{"formula": "trigonal As1 P2 Sc3", "sg": "P3̄m1", "xc": "HSE06", "calculated band gap [eV]": 0.00}
{"formula": "triclinic C₂₂H₂₀N₄O₆", "sg": "P1̄", "xc": "HSE06", "calculated band gap [eV]": 3.30}
{"formula": "trigonal Cd3 Cl3 P1", "sg": "P3̄m1", "xc": "GW (G0W0@r2SCAN)", "calculated band gap [eV]": 3.39, "observed": "Cd3 Cl3 P1 (phase not stated): optical gap 2.7 eV (UV-visible absorption)"}
{"formula": "triclinic Sc(NO₃)₂(OH)·3H₂O", "sg": "P1̄", "xc": "HSE06", "calculated band gap [eV]": 5.60}
{"formula": "tetragonal Al1 F4 Rb1", "sg": "P4/mmm", "xc": "HSE06", "calculated band gap [eV]": 9.41}
{"formula": "orthorhombic Ba1 Ce1 Cu1 S2 Te1", "sg": "Cmcm", "xc": "HSE06", "calculated band gap [eV]": 1.67}
{"formula": "monoclinic Mn3 O16 P4 V1", "sg": "Pm", "xc": "HSE06", "calculated band gap [eV]": 1.70}
{"formula": "monoclinic Hf1 Rb2 S6 Sc2", "sg": "C2/m", "xc": "HSE06", "calculated band gap [eV]": 2.60}
{"formula": "tetragonal Ir4 Mn1 P3 Y2", "sg": "P4̄m2", "xc": "HSE06", "calculated band gap [eV]": 0.00}
{"formula": "monoclinic Br6 Fe2 Rb1", "sg": "C2", "xc": "r2SCAN+U+rVV10", "calculated band gap [eV]": 1.35}
{"formula": "Ag2Cu3Cl8", "sg": "P-1", "xc": "HSE06", "calculated band gap [eV]": 1.68}
{"formula": "orthorhombic Bi4 Cl1 I3 O4", "sg": "Amm2", "xc": "HSE06", "calculated band gap [eV]": 2.33, "observed": "Bi4 Cl1 I3 O4 (alloy, P4/nmm): band gap 1.81 eV (optical absorption edge)"}